Simulation summary

Experimentally, CaF2 (Fm-3m) at ambient pressure has a volume of 13.59 Å³/atom (diffraction). When tetragonal calcium difluoride (CaF₂) (space group #136) (at a pressure of 2.5 GPa) is calculated with GGA-PBEsol, the volume is 15.2 Å³/atom.